Simulation summary

formula  space group  case  method  remark  result  lab value
Al8P5As3  Pm  using the Ga8P5As3 cell parameters  PBE+D3(BJ)  -  orientationally averaged effective hole mass (harmonic average) 0.368 m0  -
CdZrO2Br2  P4mm  -  PBE+D3(BJ)  -  calculated bandgap 1.44 eV  -
Ag3Bi2SbS6  P-3m1  at p = 6 GPa  DFT-LDA  -  mean atomic volume 19.3 Å^3/atom  -
antiperovskite Ti3AlN  -  [110] axis strained uniaxially by +3%  GGA-PBE  without LO-TO splitting  maximum zone-center phonon frequency (no LO-TO splitting) 647 cm^-1  -
Mo3Ni  Pm-3m  -  DFT-LDA  -  E_f 0.08 eV/atom  -
InS  P63/mmc  using the InSe cell parameters  DFT-LDA  -  compression modulus 10 GPa  -
MnP-type FeAs  -  at p = 20 GPa  GGA-PBE  -  unit-cell edge length a 5.324 angstrom; lattice parameter b 3.124 angstrom; c lattice constant 5.855 angstrom; theoretical density 8.918 g/cm³; average nearest-neighbor distance ⟨d_NN⟩ 2.275 angstrom; shortest Fe–neighbor distance in the first coordination shell 2.275 angstrom  FeAs (Pnma) at ambient pressure: density 7.83 g/cm³ (298 K); FeAs (orthorhombic MnP-type, Pnma): a = 5.442, b = 3.373, c = 6.028 Å (300 K, Pnma setting, diffraction, on the paper's own axes)
SnGeSi2O8  Pmmm  -  MACE-MPA-0 (machine-learned potential)  -  G_Hill 132.8 GPa; Young's modulus E in the Hill approximation 332.0 GPa  -
MgZn3Te4  Cm  -  PBE+D3  -  orientationally averaged effective hole mass (harmonic average) 0.256 m0  -
MoSiC2  P3m1  +3% biaxial strain in the (10-10) plane  r2SCAN+SOC  -  mean atomic volume 12.1 Å^3/atom  -
ZrPtS2Se2  -  ultrathin sheet, both in-plane lattice constants changed by +1.5%  GFN1-xTB (tight binding)  doubtful: this method may have relaxed the cell to another structure than the given one  effective mass of electrons 0.66 m0  -
AlGaNAs  P1  Cm order with 67% unlike pairs  AM05  -  density of states N(E) averaged over approximately E_F ± 0.4 eV 0.131 states/eV per atom  -
TiRh2CuAl8  Cmmm  +3% uniaxial strain along [001], other dimensions held  GGA-PBE  -  density of states N(E) averaged over approximately E_F ± 0.4 eV 0.402 states/eV per atom; strain-induced change in total energy 9.401 meV atom⁻¹; uniaxial stress (tension positive) 5.604 GPa  -
Hf2S3Se  -  sheet  r²SCAN  -  calculated lowest direct bandgap 1.396 eV  -
Ag5CuSn2  Pmm2  [100] axis strained uniaxially by +1.2%  PET-MAD-S 1.6 (machine-learned potential)  -  strain-induced change in total energy 0.530 meV atom⁻¹; uniaxial stress (tension positive) 0.782 GPa  -
CsRbBr2  R-3m  -  PBE+D3  -  E_f -2.05 eV/atom  -
GeSi7  Amm2  at p = 1.5 GPa  GFN1-xTB (tight binding)  without LO-TO splitting  maximum zone-center phonon frequency (no LO-TO splitting) 457 cm^-1  -
NaInClBr  P4mm  -  GGA-PBEsol  -  theoretical density 4.133 g/cm³; average nearest-neighbor distance ⟨d_NN⟩ 3.068 angstrom; unit-cell edge length a 3.651 angstrom; c lattice constant 7.630 angstrom; avg. NN distance at the Na site (14 neighbors) 3.378 angstrom  -
GeSi5  Pmma  -  AM05  -  calculated lowest direct bandgap 0.613 eV  -
SnGeCO  R3m  -  revPBE  -  orientationally averaged effective hole mass (harmonic average) 0.560 m0  -
Li7TaO6  R3  -  GGA-PBE  -  calculated lowest direct bandgap 4.688 eV  -
GeAs2CSe5  P3m1  -  rev-vdW-DF2  -  unit-cell edge length a 3.745 angstrom; c lattice constant 15.26 angstrom; theoretical density 5.638 g/cm³; average nearest-neighbor distance ⟨d_NN⟩ 2.604 angstrom  -
CoRu3Si4  Pm  [100] axis strained uniaxially by +1.5%  GGA-PBE  -  net spin moment 0.06 Bohr magnetons per atom  -
TaNbO5  Pm  +3% uniaxial strain along [001]  MACE-MPA-0 (machine-learned potential)  doubtful  strain-induced change in total energy 4.451 meV atom⁻¹; uniaxial stress (tension positive) 3.411 GPa  -